* B2 OsTi: HSE06+D3 formation energy -0.96 eV atom⁻¹
* Ru2SiV (space group No. 225): PBE+D3 formation energy -0.61 eV atom⁻¹
* cubic yttrium(III) oxide: B3LYP formation energy -3.95 eV atom⁻¹; vs lab value: formation enthalpy -455.4 kcal/mol (cubic, 298 K)
* full-Heusler Co2GeMn: PET-OMat (a learned potential that was trained on PBE), at its own relaxed structure and not DFT's formation energy -0.25 eV atom⁻¹; vs lab value: formation enthalpy -126.4 kJ/mol (powder, 298 K, high-temperature direct synthesis calorimetry)
* PbCl2-type barium iodide: PBEsol formation energy -1.82 eV atom⁻¹; vs lab value: formation enthalpy -602 kJ/mol, or -2.08 eV/atom (298 K)
* Al4BaSe7 (space group No. 7): HSEsol formation energy -1.27 eV atom⁻¹
* CaSi2B2O8 (space group Pnma): r²SCAN+D4 formation energy -3.02 eV atom⁻¹
* barium sulfate (space group No. 62): PBE+D3 formation energy -2.33 eV atom⁻¹; vs lab value: formation enthalpy -1473.2 kJ/mol (298 K)
* PbPt (space group No. 194): vdW-DF2 formation energy -0.30 eV atom⁻¹; vs lab value: formation enthalpy -69.39 kJ/mol (high-temperature direct synthesis calorimetry)
* barium copper sulfur fluoride (space group No. 129): rev-vdW-DF2 formation energy -2.17 eV atom⁻¹
* lutetium(III) oxide (space group No. 206): LDA formation energy -3.90 eV atom⁻¹; vs lab value: formation enthalpy -1878.2 kJ/mol (298.15 K)
* beta-gallium(II) sulfide (space group No. 194): PBE+D3 formation energy -0.67 eV atom⁻¹; vs lab value: formation enthalpy -209.3 kJ/mol, or -1.085 eV/atom (298 K)
* C15 Co2Zr: PBEsol formation energy -0.37 eV atom⁻¹; vs lab value: formation enthalpy -107 kJ/mol (298 K, direct synthesis calorimetry)
* F6GdK3 (space group No. 14): PBE formation energy -3.29 eV atom⁻¹
* rock-salt lanthanum phosphide (space group No. 225): r2SCAN formation energy -1.82 eV atom⁻¹; vs lab value: formation enthalpy -72.2 kcal/mol (NaCl type)
* rock-salt EuSe (space group Fm-3m): PBE formation energy -2.05 eV atom⁻¹; vs lab value: formation enthalpy -2.334 eV/atom (298.15 K, derived from mean atomisation enthalpy, Knudsen effusion mass spectrometry)